First-principles data

compound; symmetry; case; theory; remark; result; measured
Ir2PtNi; #123; -; SevenNet-l3i5 (machine-learned potential); -; heat of formation 0.10 eV per atom; -
GaAl4N5; #87; under uniaxial strain of -4.5% in the [100] direction; mTASK; -; hole conductivity effective mass (directional harmonic mean) 0.553 mₑ; -
Ti3Mo2Al; P4/mmm; -; MACE-MPA-0 (machine-learned potential); without LO-TO splitting; highest optical phonon frequency at Γ 280 cm-1; -
CBrN; #160; -; r2SCAN+D3(BJ); -; hole conductivity effective mass (directional harmonic mean) 1.658 mₑ; -
Mo3Co3Cu; R3m; at 16 GPa; GGA-PBEsol; -; relative volume variation -5.952 %; -
Pt2GeSn; #51; -; HSE06 hybrid DFT; -; DOS within ~0.4 eV of EF 0.324 states/eV per atom; -
Zn6SSeTe4; P3m1; -; GGA-PBEsol; -; hole conductivity effective mass (directional harmonic mean) 0.231 mₑ; -
Hg6S5Se; #157; -; PET-OMat-S (machine-learned potential); -; bulk modulus B 47 GPa; -
gahnite (zinc aluminate); -; under uniaxial strain of +1% in the [110] direction; rigid-ion Morse (force field); -; volume per atom 9.4 Å^3/atom; unstrained ZnAl2O4 (Fd-3m): volume 9.44 Å³/atom (diffraction)
SiCl3; #148; [1-100], [11-20] shear strain component = +0.75%; rev-vdW-DF2; doubtful; effective mass of electrons 1.47 mₑ; -
Tl2FeFCl3; #71; -; CHGNet 0.3.0 (machine-learned potential); not the ground state; volume per atom 26.2 Å^3/atom; -
Ga2SeS; R3m; -1% biaxial strain in the (0001) plane; PET-OMat-S+D3(BJ) (machine-learned potential); without LO-TO splitting; highest optical phonon frequency at Γ 335 cm-1; unstrained GaSe0.5S0.5 (alloy, layered hexagonal, P63/mmc): highest zone-centre phonon 340 cm⁻¹ (Raman spectroscopy)
Mn3Ag2; #139; -; PBEsol+SOC; -; "DOS within ~0.2 eV of EF 0.859 states/eV per atom; largest local magnetic moment (spin contribution) 3.582 μ_B; maximum absolute site-resolved orbital moment m_orb 0.004 μ_B"; -
Pt8Li; #139; -; MACE-MPA-0 (machine-learned potential); -; "GH 70.00 GPa; E_VRH 189.8 GPa; C11 327.5 GPa; C12 150.1 GPa; C13 186.2 GPa; C33 272.9 GPa"; -
Ru6Co; #166; P = 1.5 GPa; r2SCAN meta-GGA; -; "DOS within ~0.2 eV of EF 1.103 states/eV per atom; spin polarization ratio near the Fermi energy 21.30 %; largest local magnetic moment (spin contribution) 1.798 μ_B"; -
W2MnPtNi2; #99; -; PET-OMat-S (machine-learned potential); -; volume per atom 13.3 Å^3/atom; -